First-principles data

At the r2SCAN level, β-quartz silica (uniaxial [0001] strain of +1.2%) shows an atomic volume of 14 Å3/atom. Experiment gives unstrained SiO2 (P6222) a volume of 13.23 Å³/atom (diffraction). At the optB88-vdW level, ordered Hf₀.₇₅Zr₀.₂₅S₂ (space group R-3m, rhombohedral) (uniaxial [1-100] strain of +1.2%) shows an electron effective mass of 0.50 m_e. According to HSE06, TiZrVTe₆ (space group Cm, monoclinic) (-0.8% biaxial strain parallel to (001)) has a magnetization M of 0.2 μB/atom. According to MS-B86bl, Mn₂FeNi₉ (space group P-3m1, trigonal) has a near-Fermi-level density of states (DOS, window half-width ≈ 0.4 eV) of 0.564 states/eV per atom, a spin polarisation near the Fermi level of -25.69 % and a largest local spin magnetic moment μ_spin of 3.538 μ_B.